Computed values

intermetallic YbLuCd₂ in Fm3̄m was studied in r2SCAN meta-GGA, where its density equals 9.47 g/cm³, its cohesive energy equals 2.48 eV/atom and its states at Fermi level equals 0.88 per eV per atom.
lanthanum yttrium manganese oxide (LaYMn₂O₆) in Pmc2₁ was studied in r2SCAN+U, where its energy of formation equals -3.01 eV/atom.
Cs3AgPt2Te4 in C2/m was studied in r2SCAN meta-GGA, where its volume equals 34.9 Å³/atom.
Within G₀W₀@r2SCAN, barium titanium oxide (BaTiO₃) in C222₁ (start: r²SCAN) is found to have a least direct gap by G0W0 from r2SCAN of 3.92 eV and an excess of the least direct gap over the band gap by G0W0 from r2SCAN of 0.00 eV. Measurements on BaTiO3 (tetragonal, P4mm) find a smallest direct gap of 3.13 eV (single crystal, 298 K, from k^2 extrapolation, optical absorption edge).
CsCdBr3 in I4/mcm was studied in r2SCAN meta-GGA, where its volume equals 34.0 Å³/atom. Experimentally, CsCdBr3 (P63mc) has a volume of 34.87 Å³/atom (293 K, diffraction).
Within DFT (PBE), manganese iron cobalt arsenide (MnFeCo₂As₂) in P2₁/m is found to have a volume of 12.6 Å³/atom.
Within a learned potential, which relaxed it where DFT didn't, intermetallic TiCoGa₈ in Pm3̄m is found to have a volume, as a learned potential alone relaxes it of 18.44 Å³ per atom, a formation energy, as a learned potential alone relaxes it of -0.202 eV per atom and an energy above rivals, as a learned potential alone relaxes it of 75 meV per atom.
FeOCl·2H2O in Pmmn was studied in r2SCAN+U+rVV10, where its largest atomic moment equals 3.72 μB, its magnetisation equals 0.00 T and its lead of parallel spins over the best other order equals -199 meV per magnetic atom.
CrAsO₃ in Pnma was studied in r2SCAN meta-GGA, where its density equals 5.52 g/cm³, its energy above competing phases equals 148 meV/atom and its cohesive energy equals 4.68 eV/atom.
Within r2SCAN+U, Na2CrO4-type CoLiPO₄ is found to have a specific energy as a cathode for Li of 721 Wh/kg.
CaMgF4 in I41/a was studied in DFT (PBE), where its net moment equals 0.00 μB/atom.
KHgAs in P63/mmc was studied in DFT (PBE), where its net moment equals 0.00 μB/atom.
Zn₂BaGe₂O₇ in Cmcm was studied in r2SCAN meta-GGA, where its net moment equals 0.00 μB/atom.
Ba4Sr3Co2O10 in Immm was studied in r2SCAN meta-GGA, where its largest atomic moment equals 2.64 μB, its magnetisation equals 0.00 T and its lead of parallel spins over the best other order equals -141 meV per magnetic atom.
MgZn2-type Ru₂Sc was studied in DFT (PBE), where its shear modulus equals 49 GPa and its Young's modulus equals 135 GPa.
Within r2SCAN meta-GGA, AlLi₄SbO₆ in C2 is found to have a net moment of 0.00 μB/atom.
Ba₂SiO₃S in Cmc2₁ was studied in DFT (PBE), where its density equals 4.23 g/cm³, its energy above competing phases equals 147 meV/atom and its cohesive energy equals 5.56 eV/atom.
LuIrBeSi2 in I-4m2 was studied in DFT (PBE), where its density equals 9.50 g/cm³, its cohesive energy equals 5.59 eV/atom and its states at Fermi level equals 0.31 per eV per atom.
ErSF in P4/nmm was studied in r2SCAN meta-GGA, where its density equals 7.72 g/cm³ and its energy above competing phases equals -3 meV/atom. In experiments on ErSF (P4/nmm), the density is 7.63 g/cm³ (tetragonal PbFCl type, X-ray density).
Ag2TiBr6 in R-3 was studied in r2SCAN+rVV10, where its volume equals 26.7 Å³/atom.
Within r2SCAN meta-GGA, LuGdSeS in R3m is found to have a bulk modulus of 90 GPa.
Within r2SCAN meta-GGA, ordered Zr₀.₅Ti₀.₅F₃ in Fm3̄m is found to have a net moment of 0.00 μB/atom.
KBaBiSnTe5 in Cmc21 was studied in r2SCAN+rVV10, where its volume equals 37.1 Å³/atom.
intermetallic CeAu₄Ga₂ in I4/mmm was studied in r2SCAN meta-GGA (remark: the magnetic order is undecided), where its net moment equals 0.15 μB/atom.
manganese palladium germanide (Mn₂Pd₅Ge) in P4/mmm was studied in DFT (PBE), where its volume equals 15.0 Å³/atom.
Within r2SCAN+U+rVV10, rubidium molybdenum chloride (Rb₂MoCl₄) in P4/mmm is found to have a density of 2.99 g/cm³ and an energy above competing phases of 70 meV/atom.
lutetium cobalt oxide (LuCoO₃) in Cmcm was studied in r2SCAN+U, where its density equals 9.60 g/cm³ and its energy above competing phases equals 70 meV/atom.
Within rev-vdW-DF2, ThTe2Br2 in C2/m is found to have a density of 6.29 g/cm³, an energy above competing phases of 22 meV/atom and a states at Fermi level of 0.23 per eV per atom.
Sr2UZrO6 in P21/c was studied in r2SCAN+U (remark: the magnetic order is undecided), where its largest atomic moment equals 1.66 μB, its magnetisation equals 0.00 T and its lead of parallel spins over the best other order equals 0.0 meV per magnetic atom.
lithium lutetium scandium oxide (Li₂LuScO₄) in I4̄m2 was studied in r2SCAN meta-GGA, where its volume equals 11.0 Å³/atom.
Ag3AsSe4 in I-43m was studied in r2SCAN meta-GGA, where its density equals 6.55 g/cm³, its energy above competing phases equals 157 meV/atom and its cohesive energy equals 2.68 eV/atom.
Within r2SCAN meta-GGA, Ba3Bi2O7 in I4/mmm is found to have a volume of 17.7 Å³/atom.